Simulation summary

Sc2PbHfO6 (R3)
functional: SevenNet-0 (machine-learned potential)
volume per atom: 13.3 Å³ per atom

NaLaHf2O6 (sodium lanthanum hafnium oxide) (R3, No. 146)
functional: SevenNet-l3i5 (machine-learned potential)
volume per atom: 13.5 Å³ per atom

Hf-Pt-Cu compound Hf4PtCu (P4/mmm, No. 123)
functional: PBEsol
volume per atom: 18.5 Å³ per atom

CaPtO3 (Cmcm)
functional: HSE06
volume per atom: 11.3 Å³ per atom
experimental value: volume 11.40 Å³/atom (diffraction)

1T-HfSe2 (P-3m1), at 2 GPa
functional: PET-MAD-S 1.6+D3(BJ) (machine-learned potential)
volume per atom: 23.8 Å³ per atom

Mg2ZnC3N6 (C2/m, No. 12)
functional: PET-MAD-S 1.6 (machine-learned potential)
volume per atom: 10.8 Å³ per atom

La-Ag-Zn compound La4Ag3Zn (P4/mmm, No. 123), at a pressure of 8 GPa
functional: r²SCAN
volume per atom: 24.3 Å³ per atom

NaMgAsO4 (I-4)
functional: r2SCAN-L
volume per atom: 15.0 Å³ per atom